## Ag4TeO4S in P213, C substituting for S, 1 in 4
DFT (PBEsol) results
remark: doubtful: the moment doesn't fit the electron count, so bands are partly filled on this k-mesh
total magnetic moment per cell: 0.504 μB
maximum site-projected spin moment: 0.036 μB

## D019 WIr3 in P6_3/mmc, hexagonal, (0001)-oriented surface, 8.8-Å-thick slab
DFT (PBEsol) results
DOS near EF (about ±0.2 eV): 0.732 states/eV per atom

## MoN in P6_3/mmc, hexagonal, Lu atom occupying a Mo lattice site (Lu_Mo) (site 1 of 2), 1 in every 16 substituted
PET-OMAD-S (machine-learned potential) results
ΔE_sub: -1.81 eV

## TiTaW2 in P-3m1, trigonal, neutral W vacancy (V_W) (next to 4 Ti and 4 W), cell size N_atoms = 36
r2SCAN meta-GGA results
DOS near EF (about ±0.4 eV): 1.023 states/eV per atom

## IrCoNiAl3 in Amm2, orthorhombic, (010)-oriented surface, 6.2-Å-thick slab
r2SCAN meta-GGA results
average nearest-neighbor distance: 2.476 Å
z_max − z_min of the slab's atomic positions: 4.238 Å
shortest nearest-neighbor distance: 2.426 Å

## SrAuSi in P-6m2, Cd substituting for Au, 1 in 8
DFT-LDA results
DOS near EF (about ±0.4 eV): 0.534 states/eV per atom

## NaBe4As3 in P4/mmm, tetragonal, Hg atom occupying a Na lattice site (Hg_Na), 1 in every 8 substituted
HSE06 hybrid DFT results
ΔE_sub: 2.19 eV

## ScZrGe in P4/nmm, tetragonal, (001)-oriented surface, 7.5-Å-thick slab
HISS results
electron work function: 3.01 eV

## LuOBr, two-dimensional structure
WC results
conduction band minimum below the vacuum level: 3.37 eV

## RhPt2Zn4 in I4/mmm, tetragonal
r²SCAN+SOC results
DOS near EF (about ±0.4 eV): 0.283 states/eV per atom

## Ca3Sn in P63/m, (0001) surface, 11.0 Å film
DFT (PBEsol) results
DOS near EF (about ±0.2 eV): 0.713 states/eV per atom

## MnRhTe in F-43m, cubic, (110)-oriented surface, 8.6-Å-thick slab
DFT (PBEsol) results
electron work function: 4.45 eV

## YWN2 in Pnma, P substituting for N (next to 3 W and 3 Y), 1 in 16
DFT (PBEsol) results
ΔE_sub: 2.75 eV

## Hf4SSe3Te4 in Pm, monoclinic
HSE03 results
DOS near EF (about ±0.4 eV): 0.090 states/eV per atom

## Au3Cu, film, in (0001) orientation,, thickness ≈ 12 Å, indexed as {0001} in the underlying hexagonal cell, Zn substituted for the outermost Au
r2SCAN meta-GGA results
electron work function: 4.64 eV

## NbSe2 in Cmcm
rev-vdW-DF2 results
volume per atom: 22.1 Å3/atom
experiment: NbSe2 (P-6m2): volume = 22.24 Å³/atom (diffraction)

## MgCdZn4Te6 in P1, triclinic
DD-r²SCANH results
computed widest gap in the density of states around EF: 2.383 eV
computed HOMO-LUMO energy gap ΔEHL: 2.383 eV

## VPdAu in I4mm, (110) surface, 3.9 Å film
HSE06 hybrid DFT results
DOS near EF (about ±0.2 eV): 0.333 states/eV per atom
spin polarization around the Fermi energy: 19.13 %

## ScCoFeGe2 in I-4m2, tetragonal, (100)-oriented surface, 3.9-Å-thick slab
HSE06 hybrid DFT results
total magnetic moment per atom: 0.80 μ_B/atom

## delafossite YCuO2 in R-3m, rhombohedral, Rh atom occupying a Cu lattice site (Rh_Cu), x_Rh = 25%
vdW-DF-cx results
remark: doubtful: differences from other cells or methods may come from unequal k-meshes, smearings or other settings
maximum site-projected spin moment: 1.446 μB

## HfNi5 in F-43m, cubic
HSE06 hybrid DFT results
formation energy from the elements: -0.32 eV atom⁻¹

## CsRbHOCl in Cm, neutral O interstitial, 30-atom cell, from the pure elements
DFT (PBEsol) results
formation energy E_f: 0.40 eV

## Hf4Se, film, in (100) orientation,, around 8 angstroms thick, outermost hafnium swapped out for zirconium
DFT-LDA results
DOS near EF (about ±0.2 eV): 1.151 states/eV per atom

## BaO in F-43m, cubic
DFT-LDA results
volume per atom: 24.4 Å3/atom

## Sc8SiAs3Te4 in R-3m, rhombohedral, I atom occupying a Te lattice site (I_Te) (site 1 of 2), 1 in every 8 substituted
r2SCAN meta-GGA results
lattice constant a: 7.977 Å
cell parameter along the c axis: 20.13 Å
average nearest-neighbor distance at the 6-coordinate dopant site: 3.135 Å
relative change in volume per atom: 0.640 %

## MnFe3Ni2 in C2/m, monoclinic
MEAM (force field) results
Voigt–Reuss–Hill shear modulus: 47.77 GPa
Young's modulus E in the Hill approximation: 130.9 GPa
Poisson's ratio (Voigt–Reuss–Hill average): 0.370
longitudinal sound speed in the polycrystalline material: 5.375 km/s
isotropic aggregate VS: 2.438 km/s
Debye temperature from elastic constants: 360.4 K

## chalcopyrite CdSiAs2 in I-42d, tetragonal, Ga atom occupying a Cd lattice site (Ga_Cd), x_Ga = 10%
r2SCAN meta-GGA results
lattice constant a: 5.901 Å
cell parameter along the c axis: 10.99 Å
average nearest-neighbor distance at the 4-coordinate dopant site: 2.541 Å
relative change in volume per atom: -0.135 %

## LiMgCu12Al2 in Imm2, orthorhombic
N12 results
DOS near EF (about ±0.4 eV): 0.264 states/eV per atom

## Eu2O2S in P-3m1, trigonal, neutral Cu in an interstitial position (Cu_i), cell size N_atoms = 30
r2SCAN meta-GGA results
DOS near EF (about ±0.4 eV): 0.679 states/eV per atom
spin polarization around the Fermi energy: 97.74 %
total magnetic moment per cell: 73 μB
maximum site-projected spin moment: 6.143 μB

## ScRu2P2 in I4/mmm, tetragonal, (100)-oriented surface, 7.9-Å-thick slab
PET-OMat-S (machine-learned potential) results
surface energy γ: 1.91 J/m²

## SrSi2-type BaSi2, (001)-oriented surface, 8.3-Å-thick slab
r²SCAN+SOC results
remark: doubtful: it includes the strain energy of another functional's geometry
surface energy γ: 0.77 J/m²

## α-UO3 in P-3m1, trigonal, (10-10)-oriented surface, 9.8-Å-thick slab
r²SCAN+D3(BJ) results
surface energy γ: 0.90 J/m²